- PbSnSr (Cmcm): r²SCAN+rVV10 magnetic moment 0.00 μ_B/atom
- KMn2PSe (Cmcm): r²SCAN+rVV10 D_calc 3.81 g cm⁻³, cohesive energy per atom 3.73 eV/atom
- Rb2Se4Te (C2/m): r²SCAN+rVV10 D_calc 4.58 g cm⁻³, energy relative to competing phases -31 meV/atom, cohesive energy per atom 2.89 eV/atom
- CoH3Sc (Cmcm): r²SCAN magnetic moment 0.00 μ_B/atom
- WMoO6 (Pc): r²SCAN, of the electrons alone, at long wavelengths n_max − n_min 0.370, optical index n 2.373
- Br2Cl2Zr (Cmmm): r²SCAN+rVV10 mean atomic volume 28.8 Å³ per atom
- AlBN2 (Pmc21): HSE magnetic moment 0.00 μ_B/atom
- ClCsF3KSn (Pnma): r²SCAN+rVV10 E_f -2.60 eV/atom
- alpha-bismuth tantalate: HSE mean atomic volume 13.9 Å³ per atom [measured: volume 13.72 Å³/atom (diffraction)]
- Be2CoPd (P4/mmm): r²SCAN magnetic moment 0.00 μ_B/atom
- Ir4Mn2P (I4/mmm): r²SCAN current spin polarization (I_maj − I_min)/(I_maj + I_min) 0.0 %, minimum plasma frequency over all directions 2.30 eV, ωp (maximum over directions) 4.47 eV, product of bulk resistivity and electron mean free path 13.8 10⁻¹⁶ Ω m², ρ × λ (best axis) 11.0 10⁻¹⁶ Ω m², ρ0λ along the worst transport axis 28.9 10⁻¹⁶ Ω m²
- PdPtZn2 (P4/mmm): phonons alone in PBEsol, at 300 K 300 K mean free path of conduction electrons 35.0 nm
- Ag3As2K3 (R-3m), temperature: 600, bands: hse06, doping: 20: Boltzmann transport with scattering in proportion to the density of states (r²SCAN's bands fitted to HSE06's, with spin-orbit coupling) thermoelectric power for 10²⁰ electrons/cm³ at 600 K assuming a relaxation time inversely proportional to the density of states -62 μV K⁻¹, p-type Seebeck coefficient S (10²⁰ cm⁻³, 600 K, DOS-proportional scattering) 120 μV K⁻¹
- CaGeMg4Pb2 (Amm2): r²SCAN E_f -0.27 eV/atom
- Ag2Hg (Immm): isotropic Eliashberg theory in PBEsol superconducting transition temperature from isotropic Eliashberg theory 0.0 K
- B3K2N3Na2 (P321): r²SCAN D_calc 1.11 g cm⁻³, cohesive energy per atom 4.45 eV/atom, D(EF) 0.273 per eV per atom